{"formula": "wurtzite InAs", "sg": "P63mc", "experimental value": "InAs (wurtzite, P63mc): band gap = 0.48 eV (nanostructure, 10 K, polarized photocurrent spectroscopy)", "xc": "HSE06", "remark": "doubtful: the result may have an error that comes from the set-up or the analysis", "theoretical direct gap Eg,dir [eV]": 0.509}
{"formula": "Pb8S7Se", "sg": "P2/m", "case": "+0.75% biaxial strain in the (001) plane", "xc": "HSE06", "theoretical direct gap Eg,dir [eV]": 0.858}
{"formula": "GeSSe", "sg": "P3m1, No. 156", "case": "+0.5% uniaxial strain along [1-100]", "xc": "PBE+D3", "remark": "doubtful: the gap is so narrow that the bands may be crossed or inverted", "theoretical direct gap Eg,dir [eV]": 0.736}
{"formula": "WMoSSe3", "sg": "P3m1", "xc": "HSE06@PBE", "theoretical direct gap Eg,dir [eV]": 2.050}
{"formula": "AlBNP", "sg": "P-6m2, No. 187", "case": "+3% uniaxial strain along [11-20]", "xc": "PBE0@PBE", "theoretical direct gap Eg,dir [eV]": 1.488}
{"formula": "Pb2ZrTiO6", "sg": "P4mm", "case": "+1.5% uniaxial strain along [100]", "xc": "GW (G0W0 from PBEsol)", "theoretical direct gap Eg,dir [eV]": 3.245}
{"formula": "LaGaO3 (lanthanum gallate)", "sg": "Imma, No. 74", "experimental value": "LaGaO3 (orthorhombic perovskite, Pnma): band gap = 4.4 eV", "xc": "PBE", "theoretical direct gap Eg,dir [eV]": 3.717}
{"formula": "MoSeTe", "sg": "P-3m1, No. 164", "xc": "GW (G0W0 from LDA)", "remark": "doubtful", "theoretical direct gap Eg,dir [eV]": 1.632}
{"formula": "ZnBi2Te4", "case": "sheet, +1.2% biaxial strain in its plane", "xc": "HSE06@PBE", "theoretical direct gap Eg,dir [eV]": 1.472}
{"formula": "NiAs-type manganese(II) selenide", "sg": "P63/mmc, No. 194", "case": "+1% biaxial strain in the (0001) plane", "experimental value": "MnSe (F-43m): band gap = 3.4 eV (film)", "xc": "PBE", "remark": "doubtful: the gap is so narrow that the bands may be crossed or inverted", "theoretical direct gap Eg,dir [eV]": 0.517}
{"formula": "Zr3Se2S4", "sg": "P-1, No. 2", "xc": "r2SCAN+D3(BJ)", "theoretical direct gap Eg,dir [eV]": 1.461}
{"formula": "ordered Sn0.25Ge0.75Se", "case": "sheet, +0.8% biaxial strain in its plane", "xc": "HSE06@PBE", "theoretical direct gap Eg,dir [eV]": 1.657}